First-principles data

With HSEsol, we obtain for Cs2NaGaP2 (Ibam) an energy of formation of -0.54 eV/atom.
Calculations on BaZn2Ge2O7 (Cmcm) with r²SCAN yield a density of 4.81 g/cm³, an energy above competing phases of 11 meV/atom and a cohesive energy of 4.78 eV/atom.
Calculations on double perovskite Ba2SmIrO6 with GGA-PBE (remark: 4f moments left out) yield a largest atomic moment of 0.83 μB, a magnetisation of 0.15 T, a size of the spin polarisation at Fermi level of 100 % and a lead of parallel spins over the best other order of 27 meV per magnetic atom.
With r²SCAN, we obtain for ordered Rb0.5Li0.5NO3 (C2) a net moment of 0.00 μB/atom.
In the lab, Mg2PtSi (P63/mmc) shows a volume of 16.73 Å³/atom (diffraction). Calculations on Mg2PtSi (P63/mmc) with r²SCAN+rVV10 yield a volume of 16.7 Å³/atom.
With PBEsol+DMFT at 600 K, we obtain for spinel CdMn2O4 (double counting: following, kelvin: 600) a magnetic ions' share of the states at the poorer edge of the gap by DMFT, taken as 0 if there is no gap or a wide band sets it of 65 % and a mean lasting moment of the Mn atoms by DMFT of 3.9 μB.
Calculations on ordered Ba0.5Sr0.5As (P212121) with GGA-PBE yield a calculated least direct gap of 0.96 eV.
Calculations on SrSi2 (Pmmn) with r²SCAN yield a net moment of 0.00 μB/atom.
Calculations on Na2CeHgO4 (P2/c) (NM calculation) with r²SCAN yield an energy of formation of -2.07 eV/atom.
Calculations on Hg2FeWO6 (P-1) with r²SCAN+U yield a volume of 12.2 Å³/atom.
Calculations on CsAgF3 perovskite with HSE yield a net moment of 0.00 μB/atom.
With r²SCAN+rVV10, we obtain for FeV2Se4 (C2/m) a largest atomic moment of 3.46 μB, a magnetisation of 0.00 T, a size of the spin polarisation at Fermi level of 0.0 % and a lead of parallel spins over the best other order of -16 meV per magnetic atom.
With r²SCAN+rVV10, we obtain for Rb2AgRhI6 (Fm-3m) a volume of 36.0 Å³/atom.
Calculations on RbFeBeAs2 (Cccm) with r²SCAN+rVV10 yield a net moment of 0.00 μB/atom.
Calculations on chalcopyrite CuAlS2 (I-42d) with derived from the RPA on formation and cohesion (on PBEsol's orbitals) yield a formation energy per S atom by the RPA of -2.01 eV.
With r²SCAN+U, we obtain for CaFeF6 (P-1) (remark: the magnetic order is undecided) a net moment of 0.00 μB/atom.
With r²SCAN, we obtain for CuB3As2S2 (P-4m2) a net moment of 0.00 μB/atom.
With r²SCAN, we obtain for KTlH4 (I41/a) a net moment of 0.00 μB/atom.
With r²SCAN+rVV10, we obtain for KNbV2O8 (Pnma) a shear modulus of 27 GPa and a Young's modulus of 73 GPa.
Calculations on MnI2 (Pnma) with r²SCAN+U+rVV10 yield a net moment of 0.00 μB/atom.
With GGA-PBE, we obtain for NaBeP (P4/nmm) a volume of 15.9 Å³/atom.
Calculations on CrTiS2 (P63/mmc) with r²SCAN yield a volume of 15.3 Å³/atom.
Calculations on Ca(OH)2 (Fdd2) with r²SCAN+rVV10 yield a net moment of 0.00 μB/atom.
Calculations on KAg(NO3)2 (R3) with r²SCANh yield an energy of formation of -0.66 eV/atom.